First-principles data

When ZrTi2TaSi8 in Pmm2 is calculated with MACE-MPA-0 (machine-learned potential), the bulk modulus K is 153 GPa.
We ran DFT (PBEsol) on rock-salt scandium(III) nitride and found that its bulk modulus K is 214 GPa. When ScN (Fm-3m) is measured, the bulk modulus is 221 GPa (powder, synchrotron XRD in a diamond anvil cell to 53.9 GPa).
We ran PET-OMat-S (machine-learned potential) on CoAgAs4 in P21/c, monoclinic and found that its bulk modulus K is 94 GPa.
We ran DFT (PBEsol) on TiSnSi8C10 in R3m, rhombohedral and found that its bulk modulus K is 203 GPa.
When W2MoN3 in P-6m2, hexagonal is calculated with SevenNet-l3i5 (machine-learned potential), the bulk modulus K is 377 GPa.
When Ca6SnPbO2 in Fm-3m, cubic is calculated with DFT (PBE), the bulk modulus K is 53 GPa.
We ran DFT (PBEsol) on Zn4S3Te in P3m1 and found that its bulk modulus K is 68 GPa.
We ran DFT (PBEsol) on Na2Mg2SbP in Cm, monoclinic and found that its bulk modulus K is 22 GPa.